{"compound": "Zn2Na2Se3", "space_group": "No. 15", "method": "hybrid DFT (HSE06)", "computed energy band gap [eV]": 2.55}
{"compound": "ZrBaN2", "space_group": "No. 129", "lab value": "band gap = 1.97 eV (polycrystal, optical absorption edge)", "method": "an optimally tuned hybrid with spin-orbit coupling", "computed energy band gap [eV]": 1.97}
{"compound": "GeAs4S7", "space_group": "No. 164", "method": "HSE06+D3", "computed energy band gap [eV]": 0.82}
{"compound": "ZnBeSi2P4", "space_group": "No. 121", "method": "hybrid DFT (HSE06)", "computed energy band gap [eV]": 1.54}
{"compound": "LaKO2", "space_group": "No. 166", "method": "r2SCAN+rVV10", "computed energy band gap [eV]": 4.18}
{"compound": "tritin tetroxide", "space_group": "No. 14", "lab value": "Sn3O4 (P21/c): band gap = 2.46 eV (powder, nanostructure, UV-vis diffuse reflectance)", "method": "TASK", "computed energy band gap [eV]": 3.14}
{"compound": "alpha-boron", "lab value": "B (phase not stated): band gap = 1.56 eV (indirect, extrapolated to 0 K, optical absorption)", "method": "GW (G₀W₀@r2SCAN)", "computed energy band gap [eV]": 2.14}
{"compound": "Ni4Sc3Y", "space_group": "No. 166", "method": "DFT (r2SCAN)", "computed energy band gap [eV]": 0.00}
{"compound": "Be2CaAs2", "space_group": "No. 164", "method": "DFT (r2SCAN)", "computed energy band gap [eV]": 0.98}
{"compound": "Li2ZnSiS4", "space_group": "I-4", "lab value": "Li2ZnSiS4 (orthorhombic): band gap = 3.9 eV", "method": "r2SCAN+rVV10", "computed energy band gap [eV]": 3.71}
{"compound": "Al2Te4O11", "space_group": "No. 1", "system": "start: r²SCAN", "method": "GW (G₀W₀@r2SCAN)", "computed energy band gap [eV]": 6.27}
{"compound": "LaNi4P3", "space_group": "P4/mmm", "method": "DFT (PBEsol)", "computed energy band gap [eV]": 0.00}
{"compound": "ZnCdMg2S4", "space_group": "No. 121", "method": "hybrid DFT (HSE06)", "computed energy band gap [eV]": 3.51}
{"compound": "K2WO4", "space_group": "C2/m", "method": "hybrid DFT (HSE06)", "computed energy band gap [eV]": 6.20}
{"compound": "ordered CdTe0.75Se0.25", "space_group": "No. 121", "method": "r2SCAN+rVV10", "computed energy band gap [eV]": 1.08}
{"compound": "V2Ga4O9", "space_group": "No. 165", "method": "hybrid DFT (HSE06)", "computed energy band gap [eV]": 2.49}